DFT results

Calculations on TiCuPt3Al in Amm2 with EAM (force field) (remark: doubtful: it relaxed to a cell whose proportions differ from the given one's by over 8%) yield a volume per atom of 15.1 Å³/atom. With SevenNet-0 (machine-learned potential), we obtain for trigonal ZnHfF6 in P-31c, trigonal (remark: without LO-TO splitting) a highest Γ-point phonon frequency of 609 cm^-1. With vdW-DF-cx, we obtain for tetragonal CuAgGaBO4 in I-4, tetragonal an electronic DOS in a window of about ±0.2 eV centered on the Fermi energy of 0.496 states/eV per atom. Calculations on trigonal Ta2W9Mo in P-3m1, trigonal ((11-20) in-plane biaxial strain of +1.6%) with PBEsol yield an electronic DOS in a window of about ±0.4 eV centered on the Fermi energy of 0.404 states/eV per atom, an energy difference ΔE with respect to the unstrained lattice of 12.24 meV/atom and a mean in-plane normal stress in the tension-positive convention of 7.736 GPa. With MS-B86bl, we obtain for BiO2 in I41/amd a formation energy from the elements of -0.78 eV/atom. With PBEsol, we obtain for body-centered cubic nickel a magnetic moment per atom of 0.55 μB per atom. Experiment gives Ni (bcc, Im-3m) a saturation moment per atom of 0.52 μB (film, grown on GaAs(100), thickness up to 3.5 nm). Calculations on tetragonal YPd5Te in P4/mmm, tetragonal with r2SCAN yield an electronic DOS in a window of about ±0.2 eV centered on the Fermi energy of 0.372 states/eV per atom. Calculations on cubic gold in Fm-3m, cubic ((111) in-plane biaxial strain of +1.5%) with r2SCAN yield a volume per atom of 17.7 Å³/atom. In the lab, unstrained Au (Fm-3m) shows a volume of 16.96 Å³/atom (diffraction). Calculations on Pb2Zn3STe4 in R3m with MS2 yield a me* of 0.68 m₀. With HSE06, we obtain for cubic trisilver phosphate in P-43m, cubic a theoretical minimum direct band gap of 2.921 eV. Calculations on tetragonal CoAu7Si2 in I4/mmm, tetragonal with LDA (remark: doubtful) yield an electronic DOS in a window of about ±0.2 eV centered on the Fermi energy of 0.905 states/eV per atom and a spin polarization near EF of -62.80 %. Calculations on hexagonal titanium(IV) oxide in P6222, hexagonal (P3221 starting geometry) with SevenNet-0+D3(BJ) (machine-learned potential) yield a total energy with respect to the P63/mmc structure of -30.80 meV/atom. Calculations on trigonal sodium hexafluoroplatinate(IV) in P-3m1, trigonal with PET-MAD-S 1.6 (machine-learned potential) yield a formation energy from the elements of -2.25 eV/atom. Calculations on monoclinic Na2ScAsSe2S2 in P2/m, monoclinic (constrained to the Na2ScSbSe2S2 lattice) with r2SCAN (remark: doubtful) yield a me* of 0.28 m₀. With LDA, we obtain for orthorhombic FeIr2Co in Pmmn, orthorhombic a magnetic moment per atom of 0.52 μB per atom. With LDA, we obtain for KInBr3 in R3 a me* of 0.40 m₀. Calculations on Ag2SnWO6 in R3 with HSE06 yield a theoretical energy gap of 2.79 eV. With MACE-MPA-0 (machine-learned potential), we obtain for tetragonal Y2CuO4 in I4/mmm, tetragonal (constrained to the Ce2CuO4 lattice) an elastic tensor component C44 of 18.60 GPa and a Poisson's ratio (Voigt–Reuss–Hill average) of 0.325. With PBEsol, we obtain for monoclinic Mg2SeTe in Cm, monoclinic (P3m1 ordering) a volume per atom of 29.6 Å³/atom. With r2SCAN, we obtain for tetragonal V3Al in P4/mmm, tetragonal a volume per atom of 13.8 Å³/atom. Calculations on tetragonal CrRh4 in I4/m, tetragonal with revTPSS yield an electronic DOS in a window of about ±0.2 eV centered on the Fermi energy of 1.022 states/eV per atom, a spin polarization near EF of 23.36 % and a maximum local spin moment of 2.263 Bohr magnetons. With optPBE-vdW, we obtain for tetragonal Lu2WMo in P4mm, tetragonal ((100) in-plane biaxial strain of -3%) a theoretical energy gap of 0.00 eV. With PET-OMat-S (machine-learned potential), we obtain for Hf2Co2SiGe3 in Amm2 a bulk modulus B of 149 GPa. Calculations on tetragonal MoPd3Si2 in P4/mmm, tetragonal with PBEsol yield a bulk modulus B of 209 GPa.